First-principles data

- Pd<sub>3</sub>Cu in I4/mmm: GGA-PBEsol volume 14 Å³ per atom
- Na2BrCl in P4/mmm: PET-OMAD-S (machine-learned potential) volume 24 Å³ per atom
- CdZn<sub>3</sub>O<sub>4</sub> in P3m1: GGA-PBE volume 13 Å³ per atom
- PbSi<sub>2</sub>Ge<sub>3</sub> in Imm2: GGA-PBEsol volume 24 Å³ per atom
- Ca2TiGeO6 in P4/mmm: rigid-ion Morse (force field) volume 11 Å³ per atom
- Na<sub>3</sub>LiNb<sub>4</sub>O<sub>12</sub> in R3: SevenNet-l3i5 (machine-learned potential) volume 12 Å³ per atom
- ZrTiS<sub>4</sub> in Pc: PET-MAD-S 1.6 (machine-learned potential) volume 19 Å³ per atom
- TiVO4 in Pc: PET-OMat-S (machine-learned potential) volume 11 Å³ per atom
- Zr<sub>2</sub>CSi in Pmc2<sub>1</sub>: r²SCAN volume 15 Å³ per atom
- In<sub>2</sub>SbAs in P-4m2: GGA-PBE volume 33 Å³ per atom
- Y<sub>3</sub>Se<sub>2</sub>S in Immm: GGA-PBEsol volume 22 Å³ per atom
- Zr<sub>4</sub>PtZn in C2/m: MACE-MPA-0 (machine-learned potential) volume 20 Å³ per atom
- rock-salt NaBr: GGA-PBE volume 27 Å³ per atom [measured: volume 26.65 Å³/atom (305 K, diffraction)]
- MgZn<sub>3</sub>Cd<sub>6</sub>In<sub>6</sub> in P1: GGA-PBEsol volume 22 Å³ per atom
- RbKPtCl<sub>6</sub> in F-43m: GGA-PBE volume 29 Å³ per atom
- 1T-SnSSe: PET-OMAD-S+D3(BJ) (machine-learned potential) volume 22 Å³ per atom